Computed values

When cubic BaCu2 (Fd-3m) is calculated with LDA, the atomic volume is 19.1 A^3/atom.

When TaPt (P4/mmm) is calculated with SevenNet-l3i5 (machine-learned potential), the atomic volume is 16.6 A^3/atom.

When tetragonal BaMg4Ga2Al (P4/mmm) is calculated with PET-OMAD-S (machine-learned potential), the atomic volume is 24.6 A^3/atom.

We ran HSE06+D3(BJ) on orthorhombic CN6O (Pnma) (at 4 GPa) and found that its atomic volume is 11.1 A^3/atom. As measured, CN6O (Pnma) at ambient pressure has a volume of 13.58 Å³/atom (150 K, diffraction).